Calculated properties

crystal	space group	case	observed	method	remark	result
monoclinic ordered SnS$_{1.5}$Se$_{0.5}$	Cm	-	-	PBE+D3(BJ)	-	mean interlayer spacing ⟨d⟩ 5.864 Å
Ga4Te2SeS	Pm	sheet, 2 layers	-	HSE06@PBE	-	calculated energy band gap 1.62 eV
Heusler LuCu$_{2}$In (110)	-	film 6.8 angstroms in thickness	-	DFT-PBEsol	-	calculated energy band gap 0.00 eV
2H-GaP	-	neutral native P interstitial, cell size N$_{atoms}$ = 36	-	DFT-PBE	doubtful	total spin magnetic moment of the cell 0.001 Bohr magnetons; largest on-site spin moment 0.000 Bohr magnetons
orthorhombic cadmium tin oxide (Cd$_{2}$SnO$_{4}$)	Pbam	(010) facet, film 5.0 angstroms in thickness	-	DFT (LDA)	-	valence band maximum below the vacuum level 5.96 eV
MgSnGe$_{4}$O$_{6}$	-	isolated sheet	-	DFT-HSE06	doubtful	valence band maximum below the vacuum level 5.97 eV
trigonal Cs$_{3}$P$_{2}$Cl$_{9}$	P-3m1	neutral vacant Cs site (site 2 of 2), supercell size: 28 atoms, reference: pure elements	-	DFT-r2SCAN	-	defect formation enthalpy ΔH$_{f}$ 4.69 eV
monoclinic CoNiPd$_{2}$Ge$_{2}$Si$_{2}$	Pm	-	-	DFT-PBE	-	electronic DOS in a window of about ±0.4 eV centered on the Fermi energy 0.358 states/eV per atom; mixing enthalpy with respect to Pm CoNi$_{3}$Ge$_{2}$Si$_{2}$ and Pm CoPd$_{3}$Ge$_{2}$Si$_{2}$ 38.52 meV per atom
orthorhombic ordered Hf$_{0.5}$Ti$_{0.5}$Si (010)	Pmc2$_{1}$	film 15.3 angstroms in thickness	-	DFT-PBEsol	-	E$_{vac}$ − E$_{F}$ 3.98 eV
rhombohedral manganese bismuth telluride (MnBi$_{2}$Te$_{4}$)	R-3m	isolated sheet, 2-layer	-	PBE+D3(BJ)	-	CBM depth below vacuum 4.10 eV
cubic LiCrRu$_{2}$ intermetallic	Fm-3m	Mn on the Ru site, site fraction 1/16	-	DFT-PBE	-	a-axis length 5.825 Å; doped-site bond distance d$_{avg}$, averaged over the 8 nearest neighbours 2.548 Å; ΔV/V (per-atom volumes) -0.038 %
orthorhombic ordered Mg$_{0.5}$Zn$_{0.5}$O	Amm2	neutral vacant O site (site 1 of 6), cell size N$_{atoms}$ = 24	Mg0.5Zn0.5O (alloy): band gap = 4.5 eV (film)	DFT-PBE	-	calculated widest gap in the density of states around E$_{F}$ 1.456 eV; calculated gap between the highest occupied and lowest unoccupied levels 1.456 eV
L10 NiPd	P4/mmm	-	-	AM05	-	electronic DOS in a window of about ±0.4 eV centered on the Fermi energy 1.536 states/eV per atom; spin polarization near E$_{F}$ -54.93 %; largest on-site spin moment 0.775 Bohr magnetons
hexagonal ordered W$_{0.5}$Mo$_{0.5}$Se$_{2}$	P-6m2	Ta on the W site, site fraction 1/4	-	r²SCAN+D3(BJ)	doubtful: the moment doesn't fit the electron count, so bands are partly filled on this k-mesh	total spin magnetic moment of the cell 0.625 Bohr magnetons; largest on-site spin moment 0.106 Bohr magnetons
ThCr2Si2-type LaCo2P2	I4/mmm	-	ordered moment = 0.44 μB (for Co, by neutron diffraction, on a polycrystal)	DFT-PBE	-	electronic DOS in a window of about ±0.2 eV centered on the Fermi energy 0.699 states/eV per atom; spin polarization near E$_{F}$ 41.39 %; largest on-site spin moment 0.424 Bohr magnetons
orthorhombic Sn$_{4}$SiCGe$_{4}$	Imm2	-	-	DFT-PBEsol	-	electronic DOS in a window of about ±0.4 eV centered on the Fermi energy 0.163 states/eV per atom
FeB-type TiSi (010)	-	film 9.1 angstroms in thickness	-	DFT-PBEsol	-	specific surface energy 2.18 J m⁻²
FeSi-type RuSi	-	neutral vacant Si site, 32-atom supercell, Si-rich conditions	-	PET-OMAD-S (machine-learned potential)	-	defect formation enthalpy ΔH$_{f}$ 3.18 eV
tetragonal NaHg$_{2}$SI	P4/mmm	-	-	WC	doubtful	electronic DOS in a window of about ±0.4 eV centered on the Fermi energy 0.164 states/eV per atom
monoclinic gallium aluminum sulfide (GaAlS$_{3}$)	C2/m	(010) facet, film 3.6 angstroms in thickness	-	PW91	doubtful: it includes the strain energy of another functional's geometry	specific surface energy 0.24 J m⁻²
cubic ordered Mg$_{0.25}$Cd$_{0.75}$O	P-43m	-	-	RPBE	-	volume 16.1 A^3/atom
In2Ga3As5	C2	(100) surface, 4.6 Å film	-	MACE-MPA-0 (machine-learned potential)	-	specific surface energy 0.69 J m⁻²
orthorhombic Sb$_{2}$Te$_{3}$ (010)	Immm	film 6.3 angstroms in thickness	-	PBE+D3(BJ)	doubtful	electronic DOS in a window of about ±0.2 eV centered on the Fermi energy 0.547 states/eV per atom
orthorhombic zirconium oxide (ZrO$_{2}$)	Pca2$_{1}$	Nb on the Zr site, site fraction 1/8	-	DFT-PBEsol	-	a-axis length 5.241 Å; cell length b 5.033 Å; unit-cell parameter c 5.063 Å; doped-site bond distance d$_{avg}$, averaged over the 7 nearest neighbours 2.108 Å; ΔV/V (per-atom volumes) -0.928 %
TiAl2	Cmmm	Ta substituting for Ti, 1 in 12	-	DFT-r2SCAN	-	electronic DOS in a window of about ±0.4 eV centered on the Fermi energy 0.424 states/eV per atom
orthorhombic TiGeSi (110)	F222	film 6.4 angstroms in thickness	-	AM05	-	electronic DOS in a window of about ±0.2 eV centered on the Fermi energy 0.505 states/eV per atom
alpha-SnSe	-	isolated sheet, 4-layer	-	rev-vdW-DF2	-	average nearest-neighbor distance 2.762 Å; thickness d from the bottommost to the topmost atom 20.43 Å; mean interlayer spacing ⟨d⟩ 5.835 Å
triclinic ordered Mg$_{0.4}$Cd$_{0.4}$Zn$_{0.2}$S$_{0.6}$Se$_{0.4}$	P1	-	-	HSE06@PBE	-	calculated energy band gap 2.43 eV
orthorhombic tantalum titanium niobium oxide (TaTiNb$_{2}$O$_{8}$)	Pmmm	-	-	DFT-r2SCAN	-	volume 11.6 A^3/atom
rhombohedral ordered Na$_{0.5}$Li$_{0.5}$TaO$_{3}$	R3	-	-	DFT-PBEsol	-	bulk modulus B 85 GPa
orthorhombic ordered W$_{0.5}$Mo$_{0.5}$Si$_{2}$	Cmmm	-	-	DFT-PBE	-	electronic DOS in a window of about ±0.4 eV centered on the Fermi energy 0.112 states/eV per atom
hexagonal platinum palladium germanide (PtPdGe)	P-62m	-	-	PET-OMat-S (machine-learned potential)	-	single-crystal elastic constant C44 52.52 GPa; Γ-point frequency of the computational cell's topmost phonon branch 235.6 cm-1